## AuRbCl4 (C2/c, No. 15)
vdW-DF3-opt2 results
lattice parameter a: 12.126 Å
b lattice parameter: 5.750 Å
unit-cell parameter c: 9.842 Å
interaxial angle β: 101.10 degrees
experiment: b = 5.902 Å (crystal structure determination, on the paper's own axes)